marcasite-type ruthenium diphosphide [Pnnm]
functional: HSE06 hybrid DFT
computed band gap Eg: 1.07 eV
experiment: optical gap 0.8 eV (298 K)

monoclinic Se11 Te1 [C2], +2.4% biaxial strain in the (001) plane, other dimensions held
functional: PBE+D3(BJ)
elastic strain energy: 3.511 meV/atom
average in-plane stress (tensile positive): 0.934 GPa

hexagonal ordered W₀.₅Mo₀.₅S₂ [P6̄m2], -2% biaxial strain in the (0001) plane
functional: PBE+D3(BJ)
cell volume per atom: 16.8 Å³/atom

tetragonal titanium disilicide [I4/mmm]
functional: PET-MAD-S 1.6 (machine-learned potential)
cell volume per atom: 14.1 Å³/atom
experiment: TiSi2 (Fddd): volume 14.14 Å³/atom (diffraction)

monoclinic Cd4 Cl1 I1 Sb6 [C2]
functional: vdW-DF-cx
cell volume per atom: 31.3 Å³/atom

trigonal Ge2 Ni1 Zn1 [P3̄m1]
functional: DFT (PBEsol)
remark: without LO-TO splitting
highest Γ-point phonon frequency: 269 1/cm

hexagonal Al1 C6 Ta8 Ti1 [P6̄m2], -3% uniaxial strain along [11-20], other dimensions held
functional: PET-OMat-S (machine-learned potential)
elastic strain energy: 15.94 meV/atom
uniaxial stress (+ tensile, − compressive): -13.57 GPa

monoclinic Co3 Ni2 Si10 [C2/m], +2.4% biaxial strain in the (001) plane
functional: r2SCAN meta-GGA
near-Fermi-level density of states (DOS, window half-width ≈ 0.4 eV): 0.207 states/eV per atom
elastic strain energy: 12.70 meV/atom
average in-plane stress (tensile positive): 6.607 GPa

InBNP [P-6m2]
functional: PBE+D3(BJ)
theoretical density: 4.134 g/cc
average nearest-neighbour interatomic distance: 1.972 Å
lattice constant a: 3.416 Å
lattice parameter c: 6.781 Å
average nearest-neighbor distance at the 3-coordinate In site: 1.972 Å

HgZn3S4 [P3m1], +3.38% shear strain between [1-100] and [11-20]
functional: DFT (PBEsol)
harmonic average of the effective mass of holes over crystal directions: 0.478 mₑ
elastic strain energy: 1.923 meV/atom
shear stress: 0.882 GPa

stannous sulfide, atomically thin sheet, +1.6% uniaxial strain along a shortest lattice vector
functional: HSE06 hybrid DFT
remark: doubtful: the k-points may have missed a band edge, or a crossing of bands
computed band gap Eg: 1.85 eV

orthorhombic ordered Ta₀.₅Nb₀.₅N [Imm2]
functional: PET-OMat-S (machine-learned potential)
cell volume per atom: 11.0 Å³/atom

TiSiC2 [P3m1], +2% biaxial strain in the (0001) plane
functional: DFT (PBE)
cell volume per atom: 12.0 Å³/atom

BiAsO4 [I41/a]
functional: DFT (PBEsol)
lattice constant a: 5.107 Å
lattice parameter c: 11.65 Å
theoretical density: 7.608 g/cc
average nearest-neighbour interatomic distance: 1.839 Å
experiment: a = 5.085, c = 11.69 Å (tetrarooseveltite, scheelite type), density 7.64 g/cm³ (tetrarooseveltite, scheelite type, from X-ray cell)

trigonal Ge1 W1 Zr1 [P3m1]
functional: DFT (PBE)
elastic stiffness constant C13: 127.1 GPa
elastic stiffness constant C33: 228.3 GPa
elastic stiffness constant C44: 71.07 GPa
direction-averaged Drude plasma frequency: 3.622 eV
in-plane Drude plasma frequency: 3.777 eV
intraband plasma frequency ωp (E ∥ c): 3.289 eV

orthorhombic O12 Te3 W1 [Pmm2]
functional: r2SCAN+rVV10
remark: doubtful
near-Fermi-level density of states (DOS, window half-width ≈ 0.4 eV): 0.114 states/eV per atom

TiGa [P4/mmm], on the lattice of MnGa
functional: DFT (PBE)
computed band gap Eg: 0.00 eV

tetragonal Cu1 Ge1 In1 Se4 [I4̄], -2% biaxial strain in the (001) plane
functional: AM05
elastic strain energy: 2.386 meV/atom
average in-plane stress (tensile positive): -0.752 GPa

rhombohedral calcium carbodiimide [R3̄m], +0.5% biaxial strain in the (0001) plane
functional: DFT (PBEsol)
cell volume per atom: 14.4 Å³/atom
experiment: unstrained CaCN2 (R-3m): volume 14.54 Å³/atom (diffraction)

tetragonal ordered Mg₀.₅Zn₀.₅O [P4̄m2], at 10 GPa
functional: DFT (PBEsol)
computed smallest valence-to-conduction band gap at the same k-point: 2.093 eV
experiment: Mg0.5Zn0.5O (alloy, P63mc): band gap 4.5 eV (film)

tetragonal ordered Sc₀.₅In₀.₅N [P4/mmm]
functional: DFT-LDA
remark: without LO-TO splitting
highest Γ-point phonon frequency: 527 1/cm

trigonal ordered Hg₀.₅Mg₀.₅S [P3m1], -1% uniaxial strain along [0001]
functional: PBE0@PBE
computed smallest valence-to-conduction band gap at the same k-point: 2.366 eV

cubic Ag2 Co1 Sn1 [Fm3̄m]
functional: r2SCAN meta-GGA
near-Fermi-level density of states (DOS, window half-width ≈ 0.2 eV): 1.407 states/eV per atom
⟨vF⟩: 2.055 10⁵ m/s
DOS spin polarization near EF: -82.44 %
maximum local spin moment: 1.842 μB

tetragonal lithium hexafluoromanganate(IV) [P4₂/mnm]
functional: PET-OMat-S (machine-learned potential)
cell volume per atom: 10.7 Å³/atom
experiment: Li2MnF6 (P-3m1): volume 10.44 Å³/atom (diffraction)

trigonal Bi1 La1 O6 Sc2 [P3m1], at 5 GPa
functional: DFT (PBE)
harmonic average of the effective mass of holes over crystal directions: 1.704 mₑ

rhombohedral Ni3 Ru1 Si4 [R3]
functional: WC
remark: doubtful: it includes the strain energy of another functional's geometry
E_form: -0.58 eV/atom

trigonal Al2 As3 Ga3 In1 N3 [P31m]
functional: r2SCAN meta-GGA
near-Fermi-level density of states (DOS, window half-width ≈ 0.4 eV): 0.161 states/eV per atom

orthorhombic strontium zirconium trioxide [Imma]
functional: rev-vdW-DF2
cell volume per atom: 14.2 Å³/atom
experiment: SrZrO3 (Pnma): volume 13.79 Å³/atom (diffraction)

tetragonal Br4 Cu2 Hg1 [I4̄2m]
functional: DFT-LDA
lowest zone-center optical phonon frequency (negative if imaginary): 36.98 1/cm

CO2 [P6222]
functional: DFT (PBEsol)
theoretical density: 3.020 g/cc
average nearest-neighbour interatomic distance: 1.388 Å
lattice constant a: 4.253 Å
lattice parameter c: 4.635 Å
average nearest-neighbor distance at the 4-coordinate C site: 1.388 Å
experiment: CO2 (cubic, Pa-3): density 1.56 g/cm³ (194 K)

tetragonal sodium lanthanum titanate [P4/mmm]
functional: HSE06 hybrid DFT
computed band gap Eg: 3.48 eV

Ba2ZrPbO6 [P4/mmm]
functional: MACE-MPA-0 (machine-learned potential)
lowest zone-center optical phonon frequency (negative if imaginary): 62.80 1/cm